DFT results

[BLYP] In₆Ag₃Au₃Ni₂Cu (No. 146) (remark: doubtful: it includes the strain energy of another functional's geometry): E_form = 0.07 eV/atom
[r²SCAN] ZrTi2VN4 (F222), neutral Ti vacancy (site 1 of 2), 32-atom cell, from the pure elements: formation enthalpy = 3.20 eV
[r2SCAN+SOC] Ag₂Pt (100) (No. 10), 6.9 Å slab: electron work function = 4.76 eV
[GGA-PBEsol] YAsO (No. 44): density of states within about 0.2 eV of the Fermi energy = 0.191 states/eV per atom
[PBEsol+DMFT] PtRh₄ (No. 87): maximum long-time d-shell magnetic moment in the paramagnetic phase = 0.157 Bohr magnetons, largest instantaneous d-shell magnetic moment = 1.318 Bohr magnetons
[r²SCAN] M-gadolinium niobate, Bi_Nb center, 1 in every 4 substituted: calculated largest gap near E_F = 2.337 eV, calculated highest occupied to lowest unoccupied eigenvalue gap = 2.337 eV [experiment: GdNbO4 (C2/c): optical gap 4.93 eV (from a fit that allows for excitons, at an unstated temperature, by diffuse reflectance, on a powder)]
[MACE-MPA-0 (machine-learned potential)] HgAg₂Yb₃Ge₃ (No. 38): transverse sound velocity v_t of the polycrystalline aggregate = 1.619 km s⁻¹, Debye temperature derived from elastic moduli = 192.5 K
[HSE] AcSCl (110) (No. 216), 17.2 Å slab: E_surf = 0.45 J/m²
[r²SCAN] zircon lutetium orthovanadate, Ta_Lu center, 1 in every 6 substituted: lattice constant a = 6.950 angstrom, unit cell dimension c = 6.222 angstrom, mean dopant–neighbour distance over the 8 closest atoms = 2.128 angstrom, per-atom volume change ΔV/V_0 = -1.766 %
[LDA] CuYP (110) (No. 109), 5.5 Å slab (remark: doubtful: it includes the strain energy of another functional's geometry): E_surf = 1.60 J/m²
[r²SCAN] CuPt₂Y (No. 123), neutral Y_Pt center, supercell size: 32 atoms: density of states within about 0.4 eV of the Fermi energy = 0.284 states/eV per atom
[r²SCAN] PtCuCaO₄ (No. 74), Cl_O center (4-fold site), 1 in every 16 substituted (remark: doubtful): M_tot per cell = 3 Bohr magnetons